Ra$_2$SiO$_4$ in C2/m, monoclinic
functional: r2SCAN
calculated smallest direct gap: 4.63 eV

demicheleite-(I) (BiSI)
functional: rev-vdW-DF2
calculated smallest direct gap: 1.67 eV
experiment: smallest direct gap = 1.63 eV (room-temperature photoluminescence peak)

rock-salt CuI
functional: HSE06
calculated smallest direct gap: 3.14 eV
experiment: CuI (F-43m): band gap = 2.95 eV

GaNbO$_4$ in Pnc2, orthorhombic
functional: r2SCAN
calculated smallest direct gap: 3.69 eV

MnV2O5 in Cmcm
functional: r2SCAN+U
calculated smallest direct gap: 2.03 eV

Tl2CN2 in C2/m
functional: HSE06
calculated smallest direct gap: 2.19 eV

K$_3$HTeO$_5$ in P1, triclinic
functional: HSE06
calculated smallest direct gap: 4.61 eV

Rb$_3$Li$_2$Mn$_3$O$_8$ in P2, monoclinic
functional: r2SCAN+U
calculated smallest direct gap: 1.00 eV

CsFeS$_2$ in I$\bar{4}$2d, tetragonal
functional: PBE
calculated smallest direct gap: 0.85 eV

KAsO$_3$ in I4$_1$32, cubic
functional: HSE06
calculated smallest direct gap: 4.95 eV

BaAl$_2$O(BO$_3$)$_2$ in R32, rhombohedral
functional: r2SCAN
calculated smallest direct gap: 5.32 eV
experiment: optical gap = 6.19 eV

Ag$_3$F$_2$ in C2/m, monoclinic
functional: HSE06
calculated smallest direct gap: 2.93 eV
density: 7.07 g/cm^3

KBrF4 in I4/mcm
functional: HSE06
calculated smallest direct gap: 5.14 eV

PdPS in P2$_1$/c, monoclinic
functional: HSEsol
calculated smallest direct gap: 1.69 eV
density: 5.51 g/cm^3
decomposition energy (negative if stable): 33 meV atom⁻¹
experiment: PdPS (Pbcn): optical gap = 1.38 eV (single crystal, 298 K, optical transmission), density = 5.23 g/cm³ (single crystal, from lattice constants, X-ray diffraction)

Rb$_2$Li$_4$UO$_6$ in P1, triclinic, spin-unpolarized
functional: r2SCAN
calculated smallest direct gap: 2.59 eV

CaBeF4 in I41/amd
functional: HSE06
calculated smallest direct gap: 10.26 eV
density: 2.84 g/cm^3

Ba$_2$HfZrO$_6$ in Fm$\bar{3}$m, cubic
functional: HSE06
calculated smallest direct gap: 4.93 eV
density: 7.26 g/cm^3

Na$_2$SiSe$_3$ in C2, monoclinic
functional: r2SCAN
calculated smallest direct gap: 2.72 eV

Ac$_2$Mg$_3$N$_4$ in P$\bar{3}$m1, trigonal
functional: HSE06
calculated smallest direct gap: 1.94 eV

TlSnI₃ in Cmcm, orthorhombic
functional: HSE06
calculated smallest direct gap: 2.21 eV

vacancy-ordered double perovskite Rb2TeI6 in P4/mnc
functional: r2SCAN
calculated smallest direct gap: 1.99 eV

NaNbF$_6$ in Fm$\bar{3}$m, cubic
functional: r2SCAN
calculated smallest direct gap: 6.17 eV

KLaAlF$_7$ in P2$_1$/c, monoclinic, spin-unpolarized
functional: r2SCANh
calculated smallest direct gap: 8.88 eV
density: 4.09 g/cm^3

NaReO4 in P-43m
functional: HSE06
calculated smallest direct gap: 6.00 eV